compound  symmetry  theory  elastic constant C33 [GPa]  elastic constant C44 [GPa]  elastic constant C66 [GPa]  observed
CuCrO2  R-3m, No. 166  rVV10  444  32.4  61.5  C33 = 470 GPa (experimental value quoted from Aktas et al.)
AlSb  -  OFR2  85.2  39.4  39.4  C44 = 41.6 GPa (300 K)
cubic NaClO3  -  r²SCAN+D3  64.4  13.4  13.4  C44 = 11.73 GPa (single crystal, 299 K)
ZnTe  -  PBE0  69.6  32.5  32.5  C44 = 31.3 GPa (B3, single crystal, 295 K)
Al  -  r²SCAN  146  48.2  48.2  C44 = 28.5 GPa (fcc)
Re2C  P63/mmc, No. 194  revTPSS  1001  278  266  -
Ta4AlC3  P63/mmc, No. 194  rev-vdW-DF2  379  177  149  -
BaMgF4  Cmc21, No. 36  optB86b-vdW  97.0  22.7  31.7  -
rutile-type NiF2  -  PBE0  220  45.6  98.4  C33 = 220.8 GPa (300 K, ultrasonic pulse superposition), C44 = 46.5 GPa (300 K, ultrasonic pulse superposition), C66 = 99.4 GPa (300 K, ultrasonic pulse superposition)
tetragonal GeO2  -  vdW-DF-cx  530  142  244  C33 = 599.4 GPa (single crystal, ultrasonics), C44 = 161.5 GPa (single crystal, ultrasonics), C66 = 258.4 GPa (single crystal, ultrasonics)
chalcopyrite CuAlS2  I-42d, No. 122  B3LYP  108  51.2  49.3  -
neighborite (NaMgF3)  -  r²SCAN+D3  131  42.4  49.9  -